Calculated properties

We ran r²SCAN on Nb1 O4 Ta1 (Cmmm) (under 10 GPa) and found that its volume is 11.4 Å³ per atom.

We ran PET-MAD-S 1.6 (machine-learned potential) on Hf1 O8 Zr3 (I-42m) and found that its volume is 11.3 Å³ per atom.

We ran GGA-PBEsol on Hf4 N5 Zr1 (R-3m) and found that its volume is 11.5 Å³ per atom.

When Mg2SnGeO6 (Cm) (+1.6% biaxial strain in the (100) plane) is calculated with rigid-ion Morse (force field), the volume is 12.1 Å³ per atom.

We ran MACE-MPA-0 (machine-learned potential) on Ge3 Ni4 Si1 (Pm) (+1% equibiaxial strain in (010)) and found that its volume is 13.3 Å³ per atom.

We ran LAK on SnGeSi2O8 (Immm) (+1% uniaxial strain along [100]) and found that its volume is 9.4 Å³ per atom.

When Sr2InTaO6 (C2/m) (+3% biaxial strain in the (100) plane) is calculated with GGA-PBE, the volume is 14.4 Å³ per atom. In experiments on unstrained Sr2InTaO6 (C2/m), the volume is 13.61 Å³/atom (diffraction).

We ran PET-OMAD-S (machine-learned potential) on In4GaAlN6 (Cm) (-2% uniaxial strain along [001]) and found that its volume is 13.8 Å³ per atom.